DFT-r2SCAN predicts that HfSSe (P3m1) has an average electron effective mass of 0.54 m_e. DFT-PBEsol predicts that InSn2 (P21) (remark: doubtful: it includes the strain energy of another functional's geometry) has a formation energy of 0.0 eV per atom. HSE06@PBE gives MoWSSe3 (P3m1) a computed largest energy gap near the Fermi level of 1.303 eV and a computed ε(lowest unoccupied) − ε(highest occupied) of 1.303 eV. DFT-PBE gives Li3NaC2O6 (C2/m) an average bond length from Na to its 6 closest atoms of 2.359 Å and an average bond length from Li to its 6 closest atoms of 2.283 Å. DFT-PBEsol predicts that the (110) surface of zinc-blende CdTe (F-43m) (6.9 Å film) has an ionization potential (IP) of 5.3 eV. In the lab, it shows an ionisation energy of 5.8 eV ((110) face). DFT-PBEsol predicts that NbLi3Te3S (R3m) has a B_0 of 9 GPa. DFT-PBE predicts that PbSi2Ge3 (Pmn21) has a density of states within about 0.4 eV of the Fermi energy of 0.084 states/eV per atom. DFT (LDA) gives TaHfC2 (P-4m2) a density of states within about 0.4 eV of the Fermi energy of 0.336 states/eV per atom, an energy relative to the composition-weighted average of HfC and TaC in their F-43m forms of -37.57 meV per atom, a G_VRH of 69.47 GPa and a VRH-averaged elastic modulus E of 188.2 GPa. When TaHfC2 (alloy, Fm-3m) is measured, the Young's modulus is 559.3 GPa. DFT-PBEsol gives MgZnO2 (P-4m2) a computed largest energy gap near the Fermi level of 1.883 eV and a computed ε(lowest unoccupied) − ε(highest occupied) of 1.883 eV. Measurements on Mg0.5Zn0.5O (alloy) find a band gap of 4.5 eV (film). DFT-PBE gives the (111) surface of cubic Ag2O (Pn-3m) (8.3 Å film) a specific surface energy of 0.5 J/m2. PBE+U gives VTaMgO6 (Amm2) a V/N of 16 Å³ per atom. DFT-PBEsol predicts that hexagonal niobium disilicide has a density of states within about 0.2 eV of the Fermi energy of 0.393 states/eV per atom. DFT-PBEsol gives Ti3CN2 (Immm) a density of states within about 0.2 eV of the Fermi energy of 0.354 states/eV per atom. DFT (LDA) predicts that the (001) columbite-type tin dioxide surface (d_slab = 10.6 Å) has a specific surface energy of 1.9 J/m2. PET-OMAD-S (machine-learned potential) predicts that P incorporated on the Si sublattice (next to 4 Ge) in Ge2Si3 (C2/m) (1 of 18 replaced) has a ΔE_sub of 0.4 eV. DFT-PBEsol predicts that the (11-20) ZnHgSeTe surface (P3m1) (d_slab = 4.3 Å) has a specific surface energy of 0.2 J/m2.